Benchmark for SbICl8 (P41)

Volume: calculated: r²SCAN+rVV10 28.57 Å³/atom | measured: 29.48 Å³/atom (diffraction)